First-principles data

formula, space group, case, theory, remark, result, observed
beta-PbO, -, pressurized to 2 GPa, TASK, -, calculated minimum vertical band gap 3.554 eV, "PbO (P4/nmm) at ambient pressure: smallest direct gap = 2.84 eV (300 K, optical absorption)"
SrBiO3, P21/c, +3% isotropic strain within the (010) plane, r²SCAN, -, onset energy of strong light absorption (abs. coeff. 10/μm) 1.369 eV; optical reflectance for 589 nm light 10.74 %; n(589 nm) 1.777; k (589 nm) 0.501; n(193 nm) 1.937; k (193 nm) 1.416, -
Co2Te, Cmcm, -, r2SCAN+rVV10, doubtful, V/N 17.9 Å^3/atom, -
Y3TaO7, Cmcm, "-3% equibiaxial strain in (010), other strain components zero", r²SCAN, -, electron effective mass m* 1.26 m_e, -
Ti3Ni4Ge4, Immm, +1% isotropic strain within the (001) plane, vdW-DF3-opt1, -, V/N 13.7 Å^3/atom, -
IrNi12Ga3, P4/mmm, -, SevenNet-0 (machine-learned potential), -, V/N 11.5 Å^3/atom, -
Ca2CoAlO6, C2/m, -, SevenNet-0 (machine-learned potential), -, frequency of the lowest Γ-point optical mode (negative values denote imaginary frequencies) -119.2 cm^-1, -
Sc2Cu2Ga, P4/mbm, +2.4% [110] uniaxial strain, PBEsol, -, calculated bandgap energy 0.00 eV, -